| formula | symmetry | case | theory | remark | E_vac − EF [eV] | experimental value |
|---|---|---|---|---|---|---|
| Mg3Zn2O5 | C2/m | (100) surface, 17.5 Å film | DFT-PBE | - | 5.15 | - |
| AgAl3 | - | (11-20) thin film, about 10 Å thick, with magnesium in place of the outermost silver | DFT (r2SCAN) | - | 3.77 | - |
| ZrGa2-type TiAl2(010) surface | - | slab thickness = 6.1 Å | DFT-PBE | - | 4.22 | - |
| tetragonal TiNb2CN2(110) surface | I4mm | slab thickness = 6.6 Å | rev-vdW-DF2 | - | 3.53 | - |
| tistarite (dititanium trioxide) | - | (0001) surface plane, slab thickness = 9.3 Å | DFT (LDA) | - | 2.76 | Ti2O3 (R-3c): work function = 3.9 eV (single crystal, (10-12) face, UHV cleaved) |
| monoclinic HfTiGe2Si2(100) surface | C2 | slab thickness = 4.3 Å | DFT-PBE | - | 4.22 | - |
| tetragonal InAg3(100) surface | I4/mmm | slab thickness = 6.3 Å | DFT-PBE | - | 4.14 | - |
| CsCl-type TaMo(110) surface | - | slab thickness = 18.1 Å | DFT-PBEsol | - | 4.69 | - |
| WSiC2 | R3m | (11-20) surface, 4.6 Å film | DFT-PBEsol | - | 4.67 | - |
| rhombohedral LiFe6Ge4(0001) surface | R-3m | slab thickness = 12.8 Å | DFT-PBEsol | - | 4.89 | - |
| YMnAl | - | (100) film, about 10 Å thick (on the ordered crystal's own axes), with As for the outermost Al | DFT-PBE | doubtful | 3.41 | - |
| LiMgAs | P4/nmm | (100) surface, 5.9 Å film | rev-vdW-DF2 | - | 4.10 | - |
| trigonal Ag2In3(10-10) surface | P-3m1 | slab thickness = 4.1 Å | DFT-PBE | - | 3.82 | - |
| tetragonal In2AsBi | P4mm | isolated sheet, thickness of 3 layers | DFT (LDA) | doubtful | 4.24 | - |
| tetragonal MoFeAl(100) surface | I4mm | slab thickness = 5.7 Å | DFT-PBEsol | doubtful | 4.27 | - |
| MnGa | - | (110) thin film, approximately 9 Å thick, {100} in cubic notation, with platinum replacing the outermost gallium | DFT (LDA) | - | 5.18 | - |
| WMoN2 | P3m1 | (11-20) surface, 8.7 Å film | DFT-PBEsol | - | 4.24 | - |
| orthorhombic VCo2NiSi2(100) surface | Pmn2_1 | slab thickness = 3.6 Å | rVV10 | - | 4.76 | - |
| lutetium diboride | - | (11-20) thin film, about 10 Å thick, with zirconium in place of the outermost lutetium | DFT (LDA) | - | 4.11 | - |
| hexagonal Ti2Ga(10-10) surface | P6_3/mmc | slab thickness = 7.8 Å | DFT-PBEsol | - | 3.93 | - |
| rhombohedral TiAl4(11-20) surface | R-3m | slab thickness = 4.4 Å | DFT-PBEsol | - | 4.01 | - |
| C54 TiSi2 | Fddd | (001) surface, 8.4 Å film | DFT (LDA) | - | 3.96 | TiSi2 (Fddd): work function = 3.95 eV |
| hexagonal titanium(11-20) surface | P6/mmm | slab thickness = 6.9 Å | DFT (r2SCAN) | - | 4.44 | Ti (P63/mmc): work function = 4.33 eV |
| tetragonal NbBi(110) surface | I4_1md | slab thickness = 4.1 Å | WC | - | 4.44 | - |
| LiAuSn2 | P-3m1 | (10-10) surface, 7.5 Å film | DFT (r2SCAN) | - | 3.59 | - |
| NiAs-type SnCu | P63/mmc | (10-10) surface, 3.6 Å film | DFT-PBE | - | 4.28 | - |
| orthorhombic TaNbAsP(010) surface | Imm2 | slab thickness = 5.1 Å | rev-vdW-DF2 | - | 4.67 | - |
| tetragonal RbMoRuAs2(100) surface | I-4m2 | slab thickness = 7.8 Å | DFT-PBEsol | - | 3.84 | - |
| orthorhombic RuCuBC(010) surface | Amm2 | slab thickness = 3.5 Å | rev-vdW-DF2 | - | 5.01 | - |
| ScVSi4 | - | (110) thin film, thickness t ≈ 8 Å (ordered-cell indices) | DFT (LDA) | - | 4.10 | - |
| orthorhombic zirconium disilicide(110) surface | Fddd | slab thickness = 4.4 Å | DFT (r2SCAN) | - | 3.55 | ZrSi2 (Cmcm): work function = 3.9 eV (approximate mid-value of reported values) |
| hexagonal tantalum(IV) telluride | P6_3/mmc | isolated sheet, thickness of 3 layers | rSCAN | - | 5.15 | - |